DFT results

Cd3 Mg1 (Pm-3m) | PET-MAD-S 1.6 (machine-learned potential) | volume per atom 21.1 Å³ per atom [lab value: Cd3 Mg1 (P63/mmc): volume = 21.22 Å³/atom (diffraction)]
zinc-blende ZnSe | PBEsol (remark: doubtful) | εs 10.3 [lab value: static permittivity = 9.2 (300 K)]
Al1 In1 P2 (P-4m2), under biaxial strain of +1.6% in the (001) plane | GW (G₀W₀@PBE) | calculated smallest direct gap 2.200 eV [lab value: Al0.5In0.5P (alloy, F-43m): smallest direct gap = 2.69 eV (film, 5 K)]
InGaS2 (P-6m2) | AM05 | calculated energy gap 0.98 eV
Ge1 O3 Ti1 (R-3) | rev-vdW-DF2 | hole effective mass (harmonic mean over directions) 0.625 m0
Hf1 O8 Ru2 Ti1 (P4mm) | SevenNet-l3i5 (machine-learned potential) (remark: without LO-TO splitting) | highest phonon wavenumber at q = 0 (without LO–TO splitting) 681 1/cm
Mo2 Pt1 Rh1 (Pmm2), under biaxial strain of -1.6% in the (100) plane | PBEsol | volume per atom 14.5 Å³ per atom
Ge1 Hf1 Si1 V1 (Pmm2), under biaxial strain of +3.6% in the (001) plane | PBEsol | a 3.068 Å | b-axis length 8.620 Å | cell length c 4.930 Å | theoretical density 8.408 g/cc | ⟨dNN⟩ 2.664 Å | d_min(Hf–first shell) 2.883 Å
Ge1 O4 Ti1 (F-43m), at p = 1.5 GPa | r2SCAN | lowest zone-centre optic mode frequency (negative when imaginary) -83.76 1/cm
zinc-blende aluminum phosphide (F-43m) | r2SCAN | volume per atom 20.5 Å³ per atom
Cl6 Mn1 Sn1 (R3) | LDA | magnetization M 0.62 μ_B/atom
purple plague (AuAl2), +1.6% [001] uniaxial strain | PBE | volume per atom 18.6 Å³ per atom [lab value: unstrained AuAl2 (Fm-3m): volume = 18.00 Å³/atom (diffraction)]